DFT results

| Compound | Space group | Method | Volume [Å³ per atom] | lab value |
|---|---|---|---|---|
| C49 titanium digermanide | - | r2SCAN meta-GGA | 16.1 | TiGe2 (Fddd): volume 15.97 Å³/atom (diffraction) |
| Ba₂CaB₂N₄ | No. 12 | r²SCAN+rVV10 | 16.9 | - |